Computed values

Formula; Space group; Case; Method; Remark; Result; experiment
orthorhombic GeS₂; -; -; r2SCAN+rVV10; -; "shear modulus G 15 GPa; Young's modulus of elasticity 36 GPa"; GeS2 (amorphous): shear modulus = 8.9 GPa, Young's modulus = 20 GPa
stannite-type Ag₂ZnSnS₄ (001); -; -; r2SCAN; may be polar; surface formation energy 1.14 J/m^2; -
intermetallic Au₂Zn; #139; -; r2SCAN; -; E_form -0.17 eV per atom; -
thorium zirconium carbide (ThZrC₂); #166; -; r2SCAN; -; "theoretical density 8.97 g cm⁻³; signed distance to the hull of all other phases (positive above) 137 meV atom⁻¹; cohesive energy 7.29 eV per atom; density of states at the Fermi level 0.15 per eV per atom"; -
yttrium silver telluride (Y₂AgTe); #63; -; r2SCAN; -; E_form -0.92 eV per atom; -
Hg₃TeI₄; #119; -; r2SCAN+rVV10; -; E_form -0.28 eV per atom; -
yttrium rhodium silicide (Y₁₆RhSi₃₁); #42; -; r2SCAN; -; "shear modulus G 30 GPa; Young's modulus of elasticity 81 GPa"; -
intermetallic NdCo₉Ga₄ (100); #140; -; r2SCAN; -; work function Φ 4.51 eV; -
strontium tantalum niobium oxide (SrTa₂Nb₂O₆); #123; (001) face; r2SCAN; -; work function Φ 2.64 eV; -
palladium telluride (Pd₃Te₈); #148; (10-10) face; r2SCAN+rVV10; -; surface formation energy 0.49 J/m^2; -
hafnium vanadium oxide (HfV₂O₆); #60; -; r2SCAN+U; -; "shear modulus G 99 GPa; Young's modulus of elasticity 260 GPa"; -
Ag2InGaSe4; I-42m; -; r2SCAN; -; net magnetic moment μ 0.00 Bohr magnetons per atom; -
chalcopyrite ZnGeAs₂; -; -; r2SCAN; -; mean atomic volume 22.5 Å³ per atom; volume = 22.40 Å³/atom (diffraction)
LiInSi2O6; C2/c; -; r2SCAN; -; incompressibility 113 GPa; -
intermetallic Ba₂Pt₅Cu₅; #47; -; r2SCAN; -; incompressibility 128 GPa; -
zirconium aluminum silicide (Zr₂AlSi₂); #127; (310) face; r2SCAN; -; surface formation energy 1.37 J/m^2; -
Mg2CdTeSe2; P3m1; -; r2SCAN+rVV10; -; mean atomic volume 29.1 Å³ per atom; -
N3SeS4Cl5; P21/c; -; r2SCAN+rVV10; -; net magnetic moment μ 0.00 Bohr magnetons per atom; -
BiCl3; Pnma; no spin; r2SCAN; -; calculated VBM–CBM gap 3.86 eV; -
Nb₂GeC MAX phase; -; nonmagnetic calculation; r2SCAN; -; calculated VBM–CBM gap 0.00 eV; Nb2GeC (P63/mmc): band gap = 0 eV (a metal, no gap)
MoTe₁₆Se₇O₅₆ (10-1); #8; -; r2SCAN+rVV10; -; surface formation energy 0.73 J/m^2; -
Mn₆ZnGeN₂; #123; -; r2SCAN; -; E_form -0.38 eV per atom; -
rubidium platinum carbide (Rb₂PtC₂); #164; -; an optimally tuned hybrid with spin-orbit coupling; -; calculated VBM–CBM gap 1.81 eV; -
YAlTeO₆; #149; -; TASK; -; calculated energy difference ΔEg between the smallest direct and fundamental band gaps in TASK 0.28 eV; -
intermetallic Rh₂Bi₃ (11-20); #194; -; r2SCAN; -; work function Φ 4.38 eV; -
WZ InP; -; -; r2SCAN; -; E_form -0.37 eV per atom; InP (F-43m): formation enthalpy = -88.7 kJ/mol (298 K)
platinum bismuth telluride (Pt₂Bi₃Te); #164; (0001) face; r2SCAN; -; "r²SCAN adsorption energy of H 0.54 eV; r²SCAN adsorption energy of O 1.59 eV; E_ads(H) − E_ads(O) (r2SCAN) -1.05 eV"; -
YRe₂SiC; #63; -; r2SCAN+rVV10; -; mean atomic volume 15.4 Å³ per atom; -
cesium silver telluride (CsAgTe₃); #15; -; HSE06; -; "calculated smallest valence-to-conduction band separation at the same k-point 1.34 eV; calculated energy gap including spin-orbit interaction 0.84 eV"; -
titanium oxide (Ti₁₀O₁₃); #12; (010) face; PBEsol; -; surface formation energy 1.03 J/m^2; -
barium sulfide (BaS₂); #15; -; r2SCAN+rVV10; -; incompressibility 40 GPa; -
barium hafnium zirconium oxide (Ba₈HfZr₇O₂₄); #139; -; r2SCAN; -; E_form -3.60 eV per atom; -